When tetragonal SiS2 (I-42d) (-0.8% biaxial strain in the (110) plane) is calculated with HSE06, the calculated band-gap energy is 4.2 eV.
We ran HSE06 on Ga2Al2As3Sb (Cmm2, orthorhombic) (+1% uniaxial deformation along [010]) and found that its calculated band-gap energy is 1.1 eV.
We ran LDA on the Zr-Au-In compound ZrAuIn (F-43m, cubic) (under biaxial strain of -2.25% in the (111) plane, other dimensions fixed) and found that its calculated band-gap energy is 0.5 eV.
We ran HISS on In3GaSe3S (Cm, monoclinic) (+0.5% uniaxial deformation along [001]) and found that its calculated band-gap energy is 1.7 eV.
We ran PBEsol on the sodium gallium telluride NaGaTe2 (P-3m1, trigonal) (cell parameters taken from NaInTe2) and found that its calculated band-gap energy is 0.0 eV.
We ran HSE06 on the Nb-Mn-Ru-Ir compound NbMnRuIr (F-43m, cubic) (+1% equibiaxial strain in (111)) and found that its calculated band-gap energy is 0.0 eV.
When Sr2PbO4 (P21/m) (at 4 GPa) is calculated with evGW0@r2SCAN, the calculated band-gap energy is 3.5 eV. Measurements on Sr2PbO4 (orthorhombic Pbam) at ambient pressure find a band gap of 1.75 eV (powder, 300 K, UV-Vis diffuse reflectance).
When the cesium potassium gold chloride CsK3AuCl3 (Pm-3m, cubic) (-3% equibiaxial strain in (111)) is calculated with HISS+SOC, the calculated band-gap energy is 4.4 eV.
When CsAgPo (P4/nmm) (+1% biaxial strain in the (001) plane) is calculated with TASK, the calculated band-gap energy is 1.7 eV.
When the Ta-W-Ti compound Ta2W2Ti (I4mm, tetragonal) is calculated with HSE06, the calculated band-gap energy is 0.0 eV.
We ran HSE06 on chalcopyrite AgGaS2 (I-42d) (-3% biaxial strain in the (001) plane) and found that its calculated band-gap energy is 2.3 eV. In experiments on unstrained AgGaS2 (I-42d), the band gap is 2.62 eV (298 K).
We ran TASK on GaInAsBi (P3m1, trigonal) and found that its calculated band-gap energy is 0.0 eV.
When the Pd-In compound Pd2In3 (P-3m1, trigonal) is calculated with N12, the calculated band-gap energy is 0.0 eV.
We ran MS-PBEl on Ga2SbP (P-4m2, tetragonal) and found that its calculated band-gap energy is 0.3 eV.
When the lead hafnium titanium oxide Pb2HfTiO6 (Imm2, orthorhombic) (P = 8 GPa) is calculated with HISS+SOC, the calculated band-gap energy is 3.4 eV.
We ran HSE06 on the magnesium zinc oxide MgZn3O4 (P-43m, cubic) (ε = -4.5% along [001], all other strain components zero) and found that its calculated band-gap energy is 3.1 eV. In experiments on MgZn3O4 (alloy, P63mc), the band gap is 3.83 eV (film, optical absorption).